{"compound": "Be4SO3", "space_group": "#38", "system": "-2% biaxial strain in the (001) plane", "method": "optB86b-vdW", "energy relative to the unstrained structure [meV atom⁻¹]": 7.790, "half-trace of the in-plane stress tensor (compression negative) [GPa]": -6.866}
{"compound": "ZnHgSeTe", "space_group": "#160", "method": "Stillinger-Weber (force field)", "remark": "without LO-TO splitting", "highest optical phonon frequency at Γ [cm^-1]": 306}
{"compound": "AuNb3", "space_group": "#123", "experimental value": "AuNb3 (Pm-3n): volume 17.73 Å³/atom (diffraction)", "method": "DFT-LDA", "atomic volume [A^3/atom]": 17.1}
{"compound": "Cd2PtAg", "space_group": "P4/mmm", "method": "GGA-PBEsol", "electronic density of states near the Fermi level (within about 0.2 eV) [states/eV per atom]": 0.280, "isotropic shear modulus μ (Hill approximation) [GPa]": 37.82, "Young's modulus (Voigt–Reuss–Hill average) [GPa]": 102.8, "elastic modulus C11 [GPa]": 181.2, "elastic modulus C12 [GPa]": 77.94, "elastic modulus C13 [GPa]": 108.2}
{"compound": "VMgNaO4", "space_group": "#63", "method": "SCAN", "remark": "doubtful: it includes the strain energy of another functional's geometry", "heat of formation [eV per atom]": -2.74}
{"compound": "rutile TiO2", "space_group": "P42/mnm", "experimental value": "volume 10.39 Å³/atom (diffraction)", "method": "r2SCAN-L", "atomic volume [A^3/atom]": 10.5}
{"compound": "full-Heusler AlCo2Mn", "system": "-0.8% biaxial strain in the (001) plane", "method": "r2SCAN+rVV10", "electronic density of states near the Fermi level (within about 0.2 eV) [states/eV per atom]": 0.540, "Fermi velocity averaged over the Fermi surface [10⁵ m/s]": 1.873, "spin polarization near EF [%]": 38.75, "maximum site-projected spin moment [μ_B]": 2.878, "energy relative to the unstrained structure [meV atom⁻¹]": 1.212, "half-trace of the in-plane stress tensor (compression negative) [GPa]": -2.263}
{"compound": "GaAl3Mg2O8", "space_group": "#166", "method": "MACE-MPA-0+D3(BJ) (machine-learned potential)", "isotropic shear modulus μ (Hill approximation) [GPa]": 92.57, "Young's modulus (Voigt–Reuss–Hill average) [GPa]": 238.8, "highest zone-center phonon frequency of the computed cell [cm^-1]": 728.7, "mixing energy relative to MgAl2O4 and MgGa2O4 in the Fd-3m structure [meV atom⁻¹]": 6.340, "Poisson's ratio νH in the Hill approximation": 0.290, "longitudinal sound speed in the polycrystalline material [km/s]": 8.867}